Simulation summary

Calculations on a (0001)-cut slab of AuCo₂Sc₄ (ca. 14 Å thick, in the ordered crystal's own setting) with hybrid DFT (HSE06) yield a DOS within ~0.2 eV of EF of 0.449 states/eV per atom. Calculations on a neutral Pd-on-In antisite in Mg5Pd4In4 (P-1) (26-atom cell) with DFT (r2SCAN) yield an average outward relaxation of the first-neighbor shell around the defect of 0.097 Å and a largest host-atom relaxation distance of 0.422 Å. Calculations on tetragonal BiMg₄K₂Rb₂Sb₃ (I4mm, no. 107) with r2SCAN+rVV10 yield a me* of 0.15 m0. Calculations on tetragonal Ga₂S₂Se (I4₁md, no. 109) with CAM-B3LYP yield a computed band gap of 6.3 eV. With DFT (PBEsol), we obtain for a neutral O vacancy (3-fold site) in LiFePO4 (Cmcm) (28-atom cell, from the pure elements) a formation energy E_f of 4.4 eV. With WC, we obtain for P at the S position (P_S) (site 3 of 3) in monoclinic Hg₂CdS₃ (Cc, no. 9) (1 out of 18) (remark: doubtful: it includes the strain energy of another functional's geometry) a ΔE_sub of 1.6 eV. Calculations on the (112̄0) facet of trigonal BiCoTlCl₆ (P312, no. 149) (film 6.7 angstroms in thickness) with DFT (r2SCAN) yield an EA of 4.8 eV. Calculations on orthorhombic In₄AlGaP₃Sb₃ (Pmm2, no. 25) with DFT (r2SCAN) yield a computed band gap of 0.2 eV. Calculations on MnCrIr6 (P-6m2) with DFT (r2SCAN) yield a density of 19.02 g/cc, an average distance from each atom to its closest neighbor of 2.659 Å, a lattice parameter a of 5.422 Å, a lattice parameter c of 4.322 Å, a mean separation ⟨d⟩ between chromium and its 12 closest neighbors of 2.684 Å and a mean separation ⟨d⟩ between manganese and its 12 closest neighbors of 2.686 Å. Calculations on high-pressure clinoenstatite (MgSiO₃) (C2/c, no. 15) with DFT (r2SCAN) yield a lattice parameter a of 9.390 Å, a lattice parameter b of 8.818 Å and a lattice parameter c of 4.994 Å. With DFT (r2SCAN), we obtain for V substituting for Ti in a sheet of HfTi2Te6 (1 in 8) a work function Φ of 5.1 eV. Calculations on the (112̄0) facet of trigonal Co₂Cu₂In₃Sb₃ (P3m1, no. 156) (film 8.3 angstroms in thickness) with hybrid DFT (HSE06) yield a DOS within ~0.2 eV of EF of 0.366 states/eV per atom. Experimentally, MgGeN2 (Pna21) has a = 5.494, b = 6.611, c = 5.166 Å (wurtzite-derived orthorhombic, powder, on the paper's own axes). Calculations on wurtzite-derived MgGeN₂ with DFT (r2SCAN) yield a lattice parameter a of 5.499 Å, a lattice parameter b of 6.602 Å and a lattice parameter c of 5.171 Å. Calculations on Y2TaNbSe8 (C2) with DFT (r2SCAN) yield a cell volume per atom of 25 Å³ per atom. With DFT (PBEsol), we obtain for orthorhombic Sc₅Sb₄S (Immm, no. 71) a DOS within ~0.4 eV of EF of 0.300 states/eV per atom. Calculations on cubic Cd₃MgTe₄ (P4̄3m, no. 215) with DFT (r2SCAN) yield a heat of formation of -0.7 eV atom⁻¹. With BEEF-vdW, we obtain for orthorhombic InTiZrHf (Pmmm, no. 47) a computed band gap of 0.0 eV. With DFT (r2SCAN), we obtain for monoclinic InNi₃Ag (C2/m, no. 12) a total magnetic moment per atom of 0.2 μB/atom. Calculations on the (0 0 1) facet of monoclinic Sn₂FeLiO₆ (C2/c, no. 15) (film 11.0 angstroms in thickness) with PBEsol+DMFT (remark: not the ground state) yield a largest lasting magnetic moment of any d shell in the paramagnetic regime of 4.735 Bohr magnetons and a largest instantaneous d-shell magnetic moment of 4.760 Bohr magnetons. Calculations on F at the O position (F_O) (site 1 of 2) in rhombohedral Al₂FeLaO₆ (R3, no. 146) (with 16.7% fluorine) with rSCAN (remark: not the ground state) yield a net magnetic moment of the simulation cell (spin only) of 4 Bohr magnetons and a largest local spin magnetic moment μ_spin of 3.588 Bohr magnetons. With DFT (r2SCAN), we obtain for the (1 0 0) facet of orthorhombic Co₂ZrY₂ (Immm, no. 71) (film 3.8 angstroms in thickness) an average distance from each atom to its closest neighbor of 2.521 Å, a film thickness measured between the outermost atomic centers of 2.792 Å and a shortest interatomic distance d_min of 2.282 Å. Calculations on monoclinic GaAl₂InP₃Sb (Pm, no. 6) with hybrid DFT (HSE06) yield a me* of 0.17 m0. With DFT (r2SCAN), we obtain for the (101̄0) facet of trigonal VHf₂N₃ (P3̄m1, no. 164) (film 10.8 angstroms in thickness) (remark: doubtful) a work function Φ of 3.7 eV. Calculations on the (110) surface of Ta3VW4 (P4/mmm) (4.5 Å film) with hybrid DFT (HSE06) yield a computed band gap of 0.0 eV.